At the SevenNet-l3i5 (machine-learned potential) level, trigonal RbMgIrCl₆ (rubidium magnesium iridium chloride) (No. 149) shows a V/N of 28.7 A^3/atom.

According to PBEsol, Na2CuCl3 (I4/mmm) has a V/N of 19.6 A^3/atom.

According to HSE06+D3, 4H-cadmium(II) bromide has a V/N of 30.0 A^3/atom.

At the MACE-MPA-0 (machine-learned potential) level, cubic intermetallic Ti₃Mn₄Cr (No. 229) shows a V/N of 12.8 A^3/atom.

According to SevenNet-l3i5 (machine-learned potential), NiPdAuZn (Pmmm) has a V/N of 14.7 A^3/atom.

At the rev-vdW-DF2 level, rhombohedral SnSiS₃ (No. 161) shows a V/N of 26.5 A^3/atom.

According to HSE06, cubic YScIr₆B (yttrium scandium iridium boride) (No. 216) has a V/N of 14.6 A^3/atom.

At the PBEsol level, rhombohedral La₂BiS (lanthanum bismuth sulfide) (No. 166) shows a V/N of 29.6 A^3/atom.

At the PBEsol level, Ba2SrRu3O9 (R-3m) shows a V/N of 13.1 A^3/atom.

At the r2SCAN level, Ti3CuZn2 (P4/mmm) shows a V/N of 14.8 A^3/atom.

As measured, Ta5Sb4 (I4/m) has a volume of 20.62 Å³/atom (293 K, diffraction). According to PET-OMat-S (machine-learned potential), tetragonal Ta₅Sb₄ (tantalum antimonide) (No. 87) has a V/N of 21.3 A^3/atom.

At the r2SCAN+rVV10 level, monoclinic Pb₂ZnO₂Cl₂ (No. 12) shows a V/N of 19.8 A^3/atom.